## RhBO3 in R-3c
r²SCAN+rVV10 results
atomic volume: 8.9 Å3/atom

## ordered MnBr1.5Cl0.5 in P2_1
r²SCAN+U+rVV10 results
theoretical VBM–CBM gap: 3.50 eV

## Na6Ni3Sn7O20 in Pm
r²SCAN+U results
ρ_calc: 5.67 g/cm3
energy relative to competing phases: 88 meV atom⁻¹

## Fe7Co4Si5 in Amm2, transition: Curie
PBE force theorem results
Curie–Weiss temperature from the magnetic force theorem: 1006 K
energy width of the spin-wave dispersion within the force-theorem approach: 666 meV
spin-wave stiffness constant (magnetic force theorem): 525 meV Å²

## LaMgCu2 in P6_3/mmc
r2SCAN meta-GGA results
magnetization M: 0.00 μ_B/atom

## LiAuF4 in P2_1/c
r2SCAN meta-GGA results
ρ_calc: 6.36 g/cm3
cohesive energy: 3.33 eV atom⁻¹

## LiBS2O8 in C2
DFT (PBE) results
ΔHf: -1.61 eV atom⁻¹

## BaCuSe2 in P4/nmm
r2SCAN meta-GGA results
ρ_calc: 5.61 g/cm3
energy relative to competing phases: 199 meV atom⁻¹
cohesive energy: 3.85 eV atom⁻¹
electronic density of states at the Fermi level N(EF): 0.65 per eV per atom

## BaTe in F-43m
r²SCAN+rVV10 results
ρ_calc: 3.74 g/cm3
cohesive energy: 4.09 eV atom⁻¹
expt.: BaTe (Fm-3m): density 5.13 g/cm³ (298 K), cohesive energy 707 kJ/mol (heats of formation)

## CsTaCl6 in P42/mcm
r2SCAN meta-GGA results
ΔHf: -1.81 eV atom⁻¹
expt.: CsTaCl6 (phase not stated): formation enthalpy -1410 kJ/mol, or -1.8267 eV/atom (single crystal, 298 K)

## Ca2VCo2Ge5 in Ibam
r2SCAN meta-GGA results
magnetization M: 0.00 μ_B/atom

## BaBe(OH)4 in I4_1/a
HSE06 hybrid DFT results
theoretical VBM–CBM gap: 6.58 eV

## Ag3CuF6 in P2_1/c
r²SCAN+rVV10 results
ρ_calc: 6.35 g/cm3
energy relative to competing phases: -22 meV atom⁻¹
cohesive energy: 3.35 eV atom⁻¹

## HfGa3 in I4/mmm
DFT (PBE) results
atomic volume: 17.3 Å3/atom

## Rh2Sb3 in P6_3/mmc
DFT (PBE) results
magnetization M: 0.00 μ_B/atom

## EuIr2As2 in I4/mmm
r2SCAN meta-GGA results
magnetization M: 0.00 μ_B/atom

## SbAsF8 in P1
r²SCAN+D3 results
theoretical VBM–CBM gap: 5.02 eV

## Sr2MnNbO6 in I4/mmm
r2SCAN meta-GGA results
magnetization M: 0.00 μ_B/atom

## Sr2LuSbO6 in R-3
r2SCAN meta-GGA results
magnetization M: 0.00 μ_B/atom

## δ-Ta2O5
HSE06 hybrid DFT results
theoretical Eg (direct): 3.05 eV
expt.: Ta2O5 (Amm2): band gap 4.0 eV (powder, diffuse reflectance)

## Cs2SrMgBi2 in Ibam
r²SCAN+rVV10 results
magnetization M: 0.00 μ_B/atom

## Lu2Th2O7 in Fd-3m
r2SCAN meta-GGA results
magnetization M: 0.00 μ_B/atom

## VReCl6 in P-31m
r²SCANh results
magnetization M: 0.00 μ_B/atom

## YCuTe2 in P3m1
mBJ results
theoretical offset of the smallest direct gap above Eg from the modified Becke–Johnson (mBJ) potential: 0.73 eV